{"compound": "magnesium cobalt bismuth oxide MgCo2BiO6", "space_group": "R3", "system": "at 12 GPa", "method": "PBEsol", "volume [Å³ per atom]": 9.4}
{"compound": "Ca3 Ge1 Si1 Sr1", "space_group": "Pmc2_1", "method": "PBEsol", "volume [Å³ per atom]": 28.2}
{"compound": "Sr2TiPtO6", "space_group": "I4/m", "method": "PBEsol", "volume [Å³ per atom]": 11.9}
{"compound": "intermetallic CaIrInSn", "space_group": "Cmc2_1", "system": "at 2 GPa", "method": "PET-OMat-S (machine-learned potential)", "volume [Å³ per atom]": 22.3}
{"compound": "chromium cobalt palladium nitride CrCo2PdN", "space_group": "P4/mmm", "system": "+1.6% uniaxial strain along [001]", "method": "PBEsol", "volume [Å³ per atom]": 10.8}
{"compound": "Ge2 Hf1 O8 Ti1", "space_group": "Imm2", "system": "-0.75% biaxial strain in the (001) plane", "method": "r2SCAN", "volume [Å³ per atom]": 10.3}
{"compound": "intermetallic La4PdAg3", "space_group": "Pmm2", "system": "+0.75% biaxial strain in the (001) plane", "method": "SevenNet-l3i5 (machine-learned potential)", "volume [Å³ per atom]": 28.4}
{"compound": "molybdenum gallium carbide Mo2GaC", "space_group": "P-6m2", "method": "PBEsol", "volume [Å³ per atom]": 12.8}
{"compound": "intermetallic Au2CuBi", "space_group": "P4/mmm", "method": "PBEsol", "volume [Å³ per atom]": 18.6}
{"compound": "Mn2Mo3Pt2Ni3", "space_group": "P4/mmm", "method": "PET-OMat-S (machine-learned potential)", "volume [Å³ per atom]": 13.7}
{"compound": "mercury sulfide HgS", "space_group": "R3m", "lab value": "HgS (F-43m): volume 25.05 Å³/atom (diffraction)", "method": "PET-OMAD-S (machine-learned potential)", "volume [Å³ per atom]": 25.3}
{"compound": "C14H10", "space_group": "P2_1", "lab value": "volume 10.09 Å³/atom (diffraction)", "method": "r2SCAN+D3(BJ)", "volume [Å³ per atom]": 9.4}
{"compound": "Al2O3", "space_group": "Pna21", "lab value": "volume 9.03 Å³/atom (diffraction)", "method": "PET-MAD-S 1.6 (machine-learned potential)", "volume [Å³ per atom]": 9.0}
{"compound": "orthorhombic tridymite (SiO2)", "space_group": "C222_1", "lab value": "volume 15.08 Å³/atom (diffraction)", "method": "PET-OMat-S (machine-learned potential)", "volume [Å³ per atom]": 15.6}
{"compound": "orthorhombic MgSiN2", "space_group": "Pna2_1", "method": "LAK", "volume [Å³ per atom]": 10.6}
{"compound": "Au2 Ge1 O4 Sr1", "space_group": "I222", "system": "-2% uniaxial strain along [010]", "method": "HSE06", "volume [Å³ per atom]": 16.8}
{"compound": "intermetallic Au2CuSn", "space_group": "Fm-3m", "system": "at 6 GPa", "method": "rev-vdW-DF2", "volume [Å³ per atom]": 17.5}
{"compound": "intermetallic MoFe5", "space_group": "P-62m", "method": "MACE-MPA-0 (machine-learned potential)", "volume [Å³ per atom]": 12.0}
{"compound": "N5 Si1 Zr4", "space_group": "R-3m", "method": "WC", "volume [Å³ per atom]": 11.2}
{"compound": "lutetium niobium oxide Lu3NbO7", "space_group": "Cmcm", "method": "r2SCAN", "volume [Å³ per atom]": 12.5}
{"compound": "intermetallic CoAgAu5", "space_group": "R3m", "method": "r2SCAN", "volume [Å³ per atom]": 16.8}
{"compound": "UMn2", "space_group": "Imma", "lab value": "volume 15.13 Å³/atom (diffraction)", "method": "LDA", "volume [Å³ per atom]": 13.3}
{"compound": "intermetallic HfTiMoPd", "space_group": "P4mm", "method": "r2SCAN", "volume [Å³ per atom]": 16.9}
{"compound": "C3H3N7S3", "space_group": "P-1", "system": "at 3 GPa", "method": "rVV10", "remark": "doubtful: the cell isn't fully relaxed", "volume [Å³ per atom]": 11.8}
{"compound": "gamma-MoC", "system": "+1% uniaxial strain along [1-100]", "method": "r2SCAN", "volume [Å³ per atom]": 10.4}
{"compound": "ordered PbSi0.25Ge0.75", "space_group": "Pmm2", "method": "SOGGA", "remark": "doubtful: it relaxed to a cell whose proportions differ from the given one's by over 8%", "volume [Å³ per atom]": 28.8}
{"compound": "Cr1 F2 Sn2 Te2", "space_group": "P-4m2", "system": "+4.5% biaxial strain in the (001) plane", "method": "r2SCAN", "remark": "not the ground state", "volume [Å³ per atom]": 24.1}
{"compound": "intermetallic NbWCo4", "space_group": "F-43m", "method": "PBEsol", "volume [Å³ per atom]": 11.9}
{"compound": "As2 Ga1 In3 Sb2", "space_group": "Pmm2", "system": "-0.5% uniaxial strain along [010]", "method": "r2SCAN", "volume [Å³ per atom]": 30.2}
{"compound": "rubidium lithium mercury telluride RbLiHgTe2", "space_group": "I-4m2", "method": "HSE06", "volume [Å³ per atom]": 32.7}
{"compound": "Ag3NbSeTe3", "space_group": "R3m", "method": "HSE06", "volume [Å³ per atom]": 33.1}
{"compound": "N", "space_group": "Immm", "system": "at 3 GPa", "method": "rev-vdW-DF2", "volume [Å³ per atom]": 15.1}